* NiAs-type magnesium telluride (No. 194): r²SCAN+rVV10 calculated widest band gap in the vicinity of the Fermi level 1.385 eV, calculated energy of the lowest unoccupied state relative to the highest occupied state 1.385 eV [experimental value: MgTe (phase not stated): band gap = 3.49 eV]
* K2CdAsH (No. 11): r²SCAN+D3(BJ) calculated widest band gap in the vicinity of the Fermi level 1.472 eV, calculated energy of the lowest unoccupied state relative to the highest occupied state 1.472 eV
* rubidium calcium chloride RbCa2Cl5 (No. 71), Vac(Cl)× center (3-fold site), 32-site supercell: DD-RSH-CAM calculated widest band gap in the vicinity of the Fermi level 4.858 eV, calculated energy of the lowest unoccupied state relative to the highest occupied state 2.334 eV, net μ_spin per cell 1 μB, largest atomic spin magnetic moment 0.044 μB
* YSc4InN6 (Pm), O substituting for N (next to 1 In, 3 Sc and 2 Y), 1 in 12: vdW-DF-C09 calculated widest band gap in the vicinity of the Fermi level 0.612 eV, calculated energy of the lowest unoccupied state relative to the highest occupied state 0.000 eV
* barium tantalum oxide Ba2Ta2O7 (No. 63), Cs(Ba) center (12-fold site), 1 out of 8: HSE06 (remark: doubtful: the moment doesn't fit the electron count, so bands are partly filled on this k-mesh) calculated widest band gap in the vicinity of the Fermi level 4.165 eV, calculated energy of the lowest unoccupied state relative to the highest occupied state 0.000 eV, net μ_spin per cell 0.500 μB, largest atomic spin magnetic moment 0.080 μB
* W2MoS6 (P1): GFN1-xTB (tight binding) calculated widest band gap in the vicinity of the Fermi level 1.552 eV, calculated energy of the lowest unoccupied state relative to the highest occupied state 1.552 eV
* copper(I) tetracyanoborate (No. 215), Pb(B) center, 1 out of 4: LDA calculated widest band gap in the vicinity of the Fermi level 2.857 eV, calculated energy of the lowest unoccupied state relative to the highest occupied state 0.000 eV
* HgCdSTe (No. 160), Vac(Te)× center, 28-site supercell: HSE06 calculated widest band gap in the vicinity of the Fermi level 1.669 eV, calculated energy of the lowest unoccupied state relative to the highest occupied state 1.669 eV
* sodium tantalate (No. 63), Ta(Na)× center (4-fold site), 40-site supercell: LC-ωPBE (remark: doubtful: the moment doesn't fit the electron count, so bands are partly filled on this k-mesh) calculated widest band gap in the vicinity of the Fermi level 3.130 eV, calculated energy of the lowest unoccupied state relative to the highest occupied state 0.000 eV, net μ_spin per cell 1.5 μB, largest atomic spin magnetic moment 1.448 μB [experimental value: undoped NaTaO3 (perovskite, Pnma): band gap = 4.0 eV (powder, solid-state synthesis at 850 °C)]
* Rb2K2CdBi2 (R-3m), Hg substituting for Cd, 1 in 4: B3LYP calculated widest band gap in the vicinity of the Fermi level 1.313 eV, calculated energy of the lowest unoccupied state relative to the highest occupied state 1.313 eV
* indium gallium aluminum antimonide InGa2Al3Sb6 (No. 8), In(Ga)× center (site 2 of 2), 36-site supercell: HSE06 calculated widest band gap in the vicinity of the Fermi level 1.125 eV, calculated energy of the lowest unoccupied state relative to the highest occupied state 1.125 eV
* digallium pentatelluride (No. 87), Cr(Ga) center, 1 out of 8: HSE06 (remark: doubtful) calculated widest band gap in the vicinity of the Fermi level 0.836 eV [experimental value: Ga2Te5 (I4/m): smallest direct gap = 1.36 eV (film, optical absorption corrected for scattering)]